At the r²SCAN+rVV10 level, PdV2Se2S4 in C2/m shows a mean atomic volume of 18.4 A^3/atom.
According to r2SCAN, Ag2ZrAl in P4mm, no. 99 has a mean atomic volume of 18.1 A^3/atom.
At the r2SCAN level, Ti4Mn2Si5 in Ibam, no. 72 shows a mean atomic volume of 13.8 A^3/atom.
At the r2SCAN level, Mg12IrIn6 in R-3, no. 148 shows a mean atomic volume of 21.8 A^3/atom.
According to r2SCAN, Zr2Ga2Al in Fdd2 has a mean atomic volume of 18.1 A^3/atom.
At the r2SCAN level, CeCo2Ge2 in I4/mmm, no. 139 shows a mean atomic volume of 16.5 A^3/atom.
In experiments on NaV2O4 (C2/c), the volume is 11.58 Å³/atom (293 K, diffraction). According to r²SCAN+U, NaV2O4 in C2/c, no. 15 has a mean atomic volume of 11.9 A^3/atom.
According to r²SCAN+U, YAc2MoO6 in P21/c has a mean atomic volume of 15.0 A^3/atom.
According to r2SCAN, NaLiNpF6 in P-31c, no. 163 has a mean atomic volume of 13.9 A^3/atom.
According to r2SCAN, ZrAuZn in Immm, no. 71 has a mean atomic volume of 17.5 A^3/atom.
At the r2SCAN level, La6InSn2 in P-62m, no. 189 shows a mean atomic volume of 34.9 A^3/atom.
At the r2SCAN level, Y2MgHfO6 in P21/c shows a mean atomic volume of 12.1 A^3/atom.
According to r²SCAN+rVV10, Rb4ZnSb2 in R-3m, no. 166 has a mean atomic volume of 46.4 A^3/atom.
At the r2SCAN level, CaGdNi2Al4 in Amm2 shows a mean atomic volume of 18.2 A^3/atom.
At the r²SCAN+rVV10 level, MoOCl4 in P-1, no. 2 shows a mean atomic volume of 23.3 A^3/atom.
At the r²SCAN+U level, CsYbCoO3 in Cmcm shows a mean atomic volume of 17.7 A^3/atom.